Calculations on β-ZrSi in Cmcm with PBE yield a volume of 17.7 Å³ per atom. When it is measured, the volume is 17.49 Å³/atom (diffraction).
Calculations on ScAlZnO4 in R3m with WC yield a volume of 10.8 Å³ per atom.
With r2SCAN, we obtain for Li2NaPb in Fm-3m, #225 a volume of 21.2 Å³ per atom.
With PET-OMat-S (machine-learned potential), we obtain for rhombohedral Sb a volume of 32.0 Å³ per atom. Measurements on Sb (R-3m) find a volume of 29.96 Å³/atom (4 K, diffraction).
Calculations on MoNiAl4 in I4/mmm, #139 with PBEsol yield a volume of 16.9 Å³ per atom.
With LDA, we obtain for GePbSi2C3Sn in Pm, #6 a volume of 15.2 Å³ per atom.
With SevenNet-0 (machine-learned potential), we obtain for SnF2 in P41212 a volume of 19.3 Å³ per atom. When SnF2 (P212121) is measured, the volume is 18.11 Å³/atom (diffraction).
Calculations on MnCoFeNi5 in P4/mmm, #123 with PET-OMat-S (machine-learned potential) yield a volume of 11.1 Å³ per atom.
Calculations on GeBiSbTe4 in R3m, #160 with rVV10 yield a volume of 33.5 Å³ per atom.
Calculations on Ag2Ga2Se3S in C2 with MACE-MPA-0 (machine-learned potential) yield a volume of 24.9 Å³ per atom.
With MACE-MPA-0 (machine-learned potential), we obtain for Pb3Si5 in R3m, #160 a volume of 27.9 Å³ per atom.
With r2SCAN, we obtain for K3AuSi3Ge in Pmn21 a volume of 29.5 Å³ per atom.
With rev-vdW-DF2, we obtain for NbBiCl in P3m1, #156 a volume of 24.1 Å³ per atom.
Calculations on BaSrHf2Pt4Bi4 in R3m, #160 with PBEsol yield a volume of 26.1 Å³ per atom.
Calculations on Sc2PtLi in Fm-3m, #225 with MACE-MPA-0 (machine-learned potential) yield a volume of 18.2 Å³ per atom.
With PET-OMat-S (machine-learned potential), we obtain for Hf3P2Se3 in P-62m, #189 a volume of 21.0 Å³ per atom.
With SevenNet-l3i5 (machine-learned potential), we obtain for TaNb3O8 in Cmmm a volume of 12.3 Å³ per atom.
With PET-OMat-S (machine-learned potential), we obtain for AgCu in P3m1, #156 a volume of 15.0 Å³ per atom.
Calculations on Ag2GeS3 in Cmc2_1, #36 with SevenNet-0 (machine-learned potential) yield a volume of 23.0 Å³ per atom. As measured, it has a volume of 22.06 Å³/atom (diffraction).
With PBE, we obtain for Ti2TaNbO8 in C222, #21 a volume of 12.6 Å³ per atom.
With MACE-MPA-0 (machine-learned potential), we obtain for alpha-cristobalite GeO2 in P41212 a volume of 16.1 Å³ per atom. When GeO2 (P42/mnm) is measured, the volume is 9.23 Å³/atom (diffraction).
Calculations on CsRbSnClI5 in Imm2, #44 with PBEsol yield a volume of 41.1 Å³ per atom.
Calculations on Eu2Cl3F in Pn-3m with PBEsol yield a volume of 24.2 Å³ per atom.
With PBEsol, we obtain for tetragonal CsO2 a volume of 22.3 Å³ per atom. Measurements on it find a volume of 24.55 Å³/atom (diffraction).
Calculations on MoAg in P2_1/m, #11 with EAM (force field) (remark: doubtful) yield a volume of 17.5 Å³ per atom.
With CHGNet 0.3.0 (machine-learned potential), we obtain for Te-I (remark: doubtful: it relaxed to a cell whose proportions differ from the given one's by over 8%) a volume of 38.3 Å³ per atom. As measured, it has a volume of 34.00 Å³/atom (diffraction).
With PBE, we obtain for NbMoCo4 in F-43m, #216 a volume of 12.4 Å³ per atom.
With PET-OMAD-S (machine-learned potential), we obtain for Ta2NbC3 in Immm, #71 a volume of 11.0 Å³ per atom.
Calculations on BaZnAsF in P4/nmm with SevenNet-l3i5 (machine-learned potential) yield a volume of 22.3 Å³ per atom.
With PBE, we obtain for WN in P63mc a volume of 11.9 Å³ per atom. Experimentally, WN (P-6m2) has a volume of 10.23 Å³/atom (diffraction).
Calculations on IrWO5 in Pm, #6 with PBEsol yield a volume of 13.1 Å³ per atom.
Calculations on HfZr2N3 in I4/mmm, #139 with PBE yield a volume of 12.0 Å³ per atom.